Calculated properties

gallium(III) selenide (R-3m, no. 166)
functional: vdW-DF-C09
formation energy from the elements: -0.49 eV/atom
measured: Ga2Se3 (phase not stated): formation enthalpy -405.85 kJ/mol (298 K)

Fe$_3$Mn (P4/mmm, no. 123)
functional: LDA
density of electronic states g(E) within roughly 0.2 eV on either side of the Fermi level: 1.204 states/eV per atom
Fermi-surface average of v$_F$: 2.536 10⁵ m/s
spin polarization near the Fermi level: 47.43 %
largest atomic spin magnetic moment: 2.010 Bohr magnetons

GeN$_8$Si$_5$ (Pm, no. 6), +4.5% equibiaxial strain in (001), other strain components zero
functional: HSE06@PBE
calculated direct band gap: 4.731 eV

CrMo$_2$N$_4$W (P3m1, no. 156), biaxial ε$_∥$ = -1.5%, (0001) plane
functional: r2SCAN
remark: doubtful
calculated bandgap: 0.00 eV

AuInSn (Amm2, no. 38), uniaxial [001] strain of +1%
functional: r2SCAN
density of electronic states g(E) within roughly 0.4 eV on either side of the Fermi level: 0.355 states/eV per atom
E(ε) − E(0): 0.289 meV per atom
longitudinal stress in uniaxial tension (+) or compression (−): 0.526 GPa

LiPPb (P4$_2$/mmc, no. 131)
functional: PBE
volume per atom: 26.7 Å3/atom

HfSe$_4$Ti (I-4m2, no. 119), under 5 GPa pressure
functional: r2SCAN
density of electronic states g(E) within roughly 0.2 eV on either side of the Fermi level: 0.211 states/eV per atom

CuZnS2 (P-4m2), +2% biaxial strain in the (110) plane
functional: PBE+D3(BJ)
density of electronic states g(E) within roughly 0.2 eV on either side of the Fermi level: 0.618 states/eV per atom
Fermi-surface average of v$_F$: 3.360 10⁵ m/s
E(ε) − E(0): 2.558 meV per atom
average of the two in-plane principal stresses (tension taken as positive): 1.221 GPa

gamma′-tetranickel nitride, biaxial ε$_∥$ = +1%, (110) plane
functional: LDA
magnetic moment per atom: 0.22 μ_B/atom

tetragonal dimolybdenum boride
functional: r2SCAN
formation energy from the elements: -0.32 eV/atom
measured: formation enthalpy -106.8 kJ/mol (tetragonal)

Zn2C (Fm-3m)
functional: MACE-MPA-0 (machine-learned potential)
volume per atom: 12.0 Å3/atom

Al$_{10}$MoW (P312, no. 149), under 12 GPa pressure
functional: PBE
calculated bandgap: 0.00 eV

C$_2$Ge$_3$ (Cm, no. 8), biaxial ε$_∥$ = +0.75%, (001) plane
functional: PBE
lattice parameter a: 19.60 angstrom
cell parameter along the b axis: 3.105 angstrom
lattice parameter c: 4.840 angstrom
ρ$_{calc}$: 5.622 g/cm3
mean nearest-neighbor separation: 1.957 angstrom
smallest first-neighbour distance of carbon: 1.498 angstrom

β-CdH$_2$O$_2$
functional: LDA
remark: without LO-TO splitting
top zone-centre optical mode: 3544 cm-1
measured: highest zone-centre phonon 3607 cm⁻¹ (powder, infrared absorption)

B$_5$GaP$_6$ (Cm, no. 8), biaxial ε$_∥$ = -0.75%, (001) plane
functional: GFN1-xTB (tight binding)
volume per atom: 13.5 Å3/atom

Ga2Al2N3As (Cm), -1.5% uniaxial strain along [001]
functional: PBE
largest As–ligand distance in the first coordination shell: 2.305 angstrom
average Poisson strain: 0.388 %

BaMnS3 (P63/mmc)
functional: r2SCAN
density of electronic states g(E) within roughly 0.2 eV on either side of the Fermi level: 0.072 states/eV per atom
spin polarization near the Fermi level: -45.68 %
largest atomic spin magnetic moment: 2.985 Bohr magnetons

VTaNb2N4 (R-3m)
functional: LDA
density of electronic states g(E) within roughly 0.2 eV on either side of the Fermi level: 0.582 states/eV per atom

ilmenite sodium antimonate (R-3, no. 148)
functional: SevenNet-0+D3(BJ) (machine-learned potential)
volume per atom: 13.1 Å3/atom
measured: volume 12.92 Å³/atom (diffraction)

LaLuAl2O6 (R32), -2.4% biaxial strain in the (0001) plane
functional: PBE
E(ε) − E(0): 18.79 meV per atom
average of the two in-plane principal stresses (tension taken as positive): -11.79 GPa

ZrSe2 (P42/nmc)
functional: optB88-vdW
total energy with respect to the P21/c structure: 172.4 meV per atom

CSi$_5$ (I-4m2, no. 119), [100]–[001] shear strain: +2.25%
functional: PBEsol
mean nearest-neighbor separation: 2.154 angstrom
smallest first-neighbour distance of silicon: 2.026 angstrom
largest Si–ligand distance in the first coordination shell: 2.307 angstrom

GeSiC2 (P-4m2)
functional: PBE
volume per atom: 11.3 Å3/atom

GaN$_2$Sb (P-4m2, no. 115)
functional: SevenNet-l3i5 (machine-learned potential)
wavenumber of the lowest-lying optical phonon at the Brillouin zone centre (negative if imaginary): 125.3 cm-1

AlIn$_2$N$_2$Sb (Imm2, no. 44)
functional: PBEsol
formation energy from the elements: -0.05 eV/atom

AlCu$_2$O$_4$Sc (P-3m1, no. 164)
functional: rigid-ion Morse (force field)
wavenumber of the lowest-lying optical phonon at the Brillouin zone centre (negative if imaginary): -61.73 cm-1

BrIPb (P3m1, no. 156), biaxial ε$_∥$ = +1.6%, (0001) plane
functional: r2SCAN+rVV10
wavenumber of the lowest-lying optical phonon at the Brillouin zone centre (negative if imaginary): 60.74 cm-1

GaAlNAs (P3m1), +0.8% biaxial strain in the (0001) plane
functional: PBE
density of electronic states g(E) within roughly 0.2 eV on either side of the Fermi level: 0.100 states/eV per atom

CuORb (I4/mmm, no. 139), starting from the I-4m2 structure
functional: MACE-MPA-0 (machine-learned potential)
formation energy from the elements: -1.05 eV/atom

cubic ZrO2 (Fm-3m)
functional: PBE
harmonic average of the effective mass of holes over crystal directions: 0.714 m_0

CrMo$_2$N$_4$Nb (P2/m, no. 10)
functional: LDA
magnetic moment per atom: 0.00 μ_B/atom

GeRu$_4$Si (P-6m2, no. 187)
functional: PW91
magnetic moment per atom: 0.17 μ_B/atom